Volume: calculated and measured

Rb3Nb6SBr17 (C2/c)
- calculated, r2SCAN+rVV10: 27.84 Å³/atom
- experiment: 28.09 Å³/atom (diffraction)

hcp Ru (P63/mmc)
- calculated, DFT-PBE: 13.76 Å³/atom
- calculated, DFT-PBEsol: 13.31 Å³/atom
- calculated, DFT-r2SCAN: 13.55 Å³/atom
- experiment: 13.57 Å³/atom (diffraction)

C10H9BrCuNS (P-1)
- calculated, r2SCAN+rVV10: 11.1 Å³/atom
- experiment: 11.97 Å³/atom (293 K, diffraction)

K3Sn5Cl3F10 (Cmcm)
- calculated, r2SCAN+rVV10: 19.57 Å³/atom
- experiment: 20.22 Å³/atom (173 K, diffraction)

RbCuFe(PO4)2 (P21/c)
- calculated, r2SCAN+U: 12.78 Å³/atom
- experiment: 12.66 Å³/atom (293 K, diffraction)

RbC2N7O6 (P-1)
- calculated, DFT-r2SCAN: 13.62 Å³/atom
- experiment: 13.24 Å³/atom (100 K, diffraction)

LiRhF6 (R-3)
- calculated, MACE-MPA-0 (machine-learned potential): 13.64 Å³/atom
- calculated, DFT-PBE: 13.26 Å³/atom
- calculated, DFT-r2SCAN: 11.99 Å³/atom
- experiment: 12.33 Å³/atom (diffraction)

C6H18Cl4CoN2 (P-1)
- calculated, r2SCAN+rVV10: 10.58 Å³/atom
- experiment: 11.26 Å³/atom (183 K, diffraction)